{"compound": "HfTiSiGeO8", "space_group": "I-4m2", "method": "SevenNet-0 (machine-learned potential)", "shear modulus (Hill average) [GPa]": 77.84, "Young's modulus (Hill average) [GPa]": 207.6, "elastic constant C11 [GPa]": 341.8, "elastic constant C12 [GPa]": 92.73, "elastic constant C13 [GPa]": 146.2, "elastic constant C33 [GPa]": 446.9}
{"compound": "Pb2SbNbO6", "space_group": "Pmm2", "method": "r2SCAN", "energy of formation [eV per atom]": -1.6}
{"compound": "Hf2S2SeTe", "space_group": "P3m1", "system": "+1.2% biaxial strain in the (0001) plane", "method": "PBE+D3(BJ)", "volume [Å³ per atom]": 24}
{"compound": "bismuth-V", "method": "SevenNet-l3i5 (machine-learned potential)", "energy relative to the Pm-3m structure [meV/atom]": 85.27}
{"compound": "Pt3TeSSe4", "system": "free-standing 2D crystal", "method": "PBE", "remark": "doubtful", "ionization potential [eV]": 5.7}
{"compound": "GeSc2Te4", "space_group": "I-4m2", "method": "PBE", "remark": "doubtful: the gap is so narrow that the bands may be inverted", "mean electron mass [electron masses]": 0.40}
{"compound": "AuPF4", "space_group": "Cmmm", "method": "r²SCAN+D3(BJ)", "energy of formation [eV per atom]": -1.3}
{"compound": "alpha-TeO2", "space_group": "P41212", "system": "-3.6% uniaxial strain along [110], other dimensions held", "method": "PBEsol", "remark": "without LO-TO splitting", "top optical phonon [cm⁻¹]": 731, "measured": "TeO2 (P41212): highest zone-centre phonon = 786 cm⁻¹ (at 85 K, by Raman scattering, on a single crystal)"}